Computed values

- α-PbO2-type manganous fluoride: r2SCAN+U average volume per atom 12.9 Å^3/atom [measured: MnF2 (P42/mnm): volume = 13.11 Å³/atom (diffraction)]
- rhombohedral Rb<sub>2</sub>Ge<sub>2</sub>Se<sub>5</sub> in R3: r2SCAN+rVV10 average volume per atom 34.6 Å^3/atom
- monoclinic RuCu<sub>7</sub>Bi<sub>7</sub>NaO<sub>8</sub>Se<sub>8</sub> in Pm: HSEsol (remark: the magnetic order is undecided) magnetization M 0.00 μB/atom
- orthorhombic Zr<sub>4</sub>HfN<sub>6</sub> in Cmcm: DFT-r2SCAN formation enthalpy -1.84 eV per atom
- orthorhombic GdKF<sub>4</sub>: DFT-r2SCAN calculated density 5.25 g/cm^3, ΔE vs. competing phases -16 meV/atom, cohesive energy of the solid 5.37 eV per atom
- Ba23HfN8F24 in Cm, (010) surface: DFT-r2SCAN E<sub>vac</sub> − E<sub>F</sub> 1.98 eV
- CdGa32Al3N36 in P3m1: DFT-r2SCAN formation enthalpy -0.68 eV per atom
- ZnGaIO6 in P42nm, (110) surface, against: GaN: DD-RSH-CAM, as a correction to r2SCAN+rVV10 DD-RSH-CAM ionization potential 10.71 eV, DD-RSH-CAM electron affinity 6.72 eV
- tetragonal MoTi<sub>4</sub>N<sub>4</sub> in I4/m: DFT-r2SCAN formation enthalpy -1.63 eV per atom
- Rb31SrLaTi7O32 in P1, (110) surface: DFT-r2SCAN (remark: may be polar) specific surface energy 0.41 J m-2
- orthorhombic V<sub>4</sub>SiO<sub>6</sub> in Pnma: r2SCAN+U formation enthalpy -2.30 eV per atom
- rhombohedral Ta<sub>7</sub>Zr<sub>9</sub>N<sub>24</sub> in R3: DFT-r2SCAN magnetization M 0.00 μB/atom
- monoclinic TaSrRb<sub>2</sub>O<sub>3</sub>N in Pc: r2SCAN+rVV10 magnetization M 0.00 μB/atom
- rhombohedral Mo<sub>6</sub>HfS<sub>14</sub>Br<sub>6</sub>Cl<sub>6</sub> in R-3m: r2SCAN+D4 calculated density 3.72 g/cm^3, ΔE vs. competing phases -6 meV/atom
- tetragonal HgCeK<sub>2</sub>F<sub>8</sub> in P4/n: DFT-r2SCAN calculated density 4.89 g/cm^3, ΔE vs. competing phases 23 meV/atom, cohesive energy of the solid 4.21 eV per atom
- cubic TiCd<sub>2</sub>O<sub>4</sub> in Fd-3m, N replacing O (N<sub>O</sub>): the study of a defect (r2SCAN, against HSE06's band edges) defect formation energy (DFE) with E<sub>F</sub> at the center of the band gap, under defect-favoring growth conditions 3.25 eV
- Ta27Se8S4 in C2/m: DFT-r2SCAN formation enthalpy -0.53 eV per atom
- tetragonal Ag<sub>5</sub>Os<sub>4</sub>Re<sub>5</sub>Hf<sub>12</sub> in P4/mmm: DFT-r2SCAN calculated density 15.74 g/cm^3, ΔE vs. competing phases -16 meV/atom, cohesive energy of the solid 6.62 eV per atom, Fermi-level density of states 0.36 per eV per atom
- rhombohedral TiKTe<sub>2</sub> in R-3m: r2SCAN+rVV10 formation enthalpy -1.03 eV per atom
- orthorhombic MoTaTe<sub>3</sub>I in Pmmn: r2SCAN+rVV10 average volume per atom 26.6 Å^3/atom
- trigonal LaCa<sub>2</sub>N<sub>2</sub> in P-3m1: r2SCAN+rVV10 average volume per atom 22.0 Å^3/atom
- rhombohedral BiOCl (bismuthyl chloride) in R-3m: r2SCAN+rVV10 energy barrier for interlayer sliding 1.26 meV/Å², interlayer sliding barrier (at the harder gap if there are two) 1.26 meV/Å²
- CrTaO4 in I41md: MS2 average volume per atom 10.8 Å^3/atom
- cubic YBaKH<sub>6</sub> in F-43m: DFT-r2SCAN calculated density 2.72 g/cm^3, ΔE vs. competing phases 272 meV/atom, cohesive energy of the solid 2.66 eV per atom